At the r²SCAN level, Sc2Ru3Co [R-3m] shows a V/N of 16 Å^3/atom.
According to rev-vdW-DF2, zirconium titanium selenide (ZrTiSe4) [#10] has a DOS within ~0.4 eV of E_F of 0.300 states/eV per atom.
At the BEEF-vdW level, delta′-dititanium nitride [#141] shows a V/N of 13 Å^3/atom. In experiments on Ti2N (I41/amd), the volume is 12.58 Å³/atom (diffraction).
According to HSE, vanadium cobalt nickel silicide (VCoNiSi3) [#160] has a calculated electronic band gap of 0.3 eV.